AlHfTaO₆ [P4₂nm, no. 102] was studied in DFT-HSE06, where its volume equals 11.0 Å³ per atom.
Na₂Li₈Cu₁₉ [P3̄m1, no. 164] was studied in r2SCAN+rVV10, where its volume equals 14.1 Å³ per atom.
LaCuMgS₃ [Cmcm, no. 63] was studied in DFT-r2SCAN, where its volume equals 19.3 Å³ per atom.
Si₅O(PO₄)₆ [R3̄, no. 148] was studied in r2SCAN+rVV10, where its volume equals 11.9 Å³ per atom.
Na₂LiSi₂B₆ [P3̄m1, no. 164] was studied in DFT-r2SCAN, where its volume equals 13.1 Å³ per atom.
diamond-cubic Ge [Fd-3m] was studied in r2SCANh, where its volume equals 22.6 Å³ per atom. When it is measured, the volume is 22.63 Å³/atom (diffraction).
ScIr₆Cu [Fm3̄m, no. 225] was studied in DFT-r2SCAN, where its volume equals 14.4 Å³ per atom.
Within r2SCAN+rVV10, RbY₁₀O₁₀ [I4/mmm, no. 139] is found to have a volume of 23.3 Å³ per atom.
Within r2SCAN+rVV10, YSbI₆ [R3, no. 146] is found to have a volume of 41.8 Å³ per atom.
Within DFT-r2SCAN, Co₅ZnGa₄ [P4/mmm, no. 123] is found to have a volume of 11.7 Å³ per atom.
Within DFT-HSE06, Ga₈BiAs₇ [F4̄3m, no. 216] is found to have a volume of 24.0 Å³ per atom.
Bi3SbO8 [P-1] was studied in DFT-r2SCAN, where its volume equals 13.7 Å³ per atom.
BaLa9As8SeS [Cm] was studied in r2SCAN+rVV10, where its volume equals 29.6 Å³ per atom.
Ca3C24F2 [P6/mmm] was studied in r2SCAN+rVV10, where its volume equals 10.6 Å³ per atom.
Within r2SCAN+rVV10, KBa₂As [Cmcm, no. 63] is found to have a volume of 44.2 Å³ per atom.
Cu₅S₃ [R3̄m, no. 166] was studied in DFT-PBEsol, where its volume equals 16.0 Å³ per atom.
Zn2BeTe3 [Imm2] was studied in r2SCAN+rVV10, where its volume equals 26.1 Å³ per atom.
Within DFT-r2SCAN, Na₄Li₂(O₂)(SO₄)₂ [I4/mmm, no. 139] is found to have a volume of 11.7 Å³ per atom.
HfIr₅Ga₂ [P4/mmm, no. 123] was studied in DFT-r2SCAN, where its volume equals 15.0 Å³ per atom.
Within DFT-HSE06, Ac2Sn2O7 [Fd-3m] is found to have a volume of 14.7 Å³ per atom.
Within DFT-r2SCAN, KScSe₂ [R3̄m, no. 166] is found to have a volume of 26.1 Å³ per atom.
Mg3CrV4P16O48 [P2] was studied in r2SCAN+U, where its volume equals 12.2 Å³ per atom.
CaZr₂O₅ [Cmcm, no. 63] was studied in DFT-HSE06, where its volume equals 14.7 Å³ per atom.
Within r2SCAN+rVV10, In₃Al₃SiS₈ [C2, no. 5] is found to have a volume of 23.9 Å³ per atom.